Computed values

rMGGAC gives CuAl2-type FeGe2 an electronic density of states near the Fermi level (within about 0.2 eV) of 0.351 states/eV per atom, a spin polarization P close to the Fermi level of -0.36 % and a largest local spin magnetic moment μ_spin of 2.176 μ_B. Measurements on it find an ordered moment of 1.2 μB (tetragonal Al2Cu type, for Fe). PBEsol+SOC predicts that ZrIrLiAl (F-43m) (in the ZrIrCuAl lattice) has an electronic density of states near the Fermi level (within about 0.2 eV) of 0.918 states/eV per atom. HSE06 hybrid DFT predicts that HfAu (P4/nmm) has an electronic density of states near the Fermi level (within about 0.2 eV) of 0.400 states/eV per atom and an average band velocity magnitude at E_F of 5.982 10⁵ m/s. DFT-LDA gives Y3ZnIn2Al3 (P-62m) an electronic density of states near the Fermi level (within about 0.2 eV) of 0.431 states/eV per atom.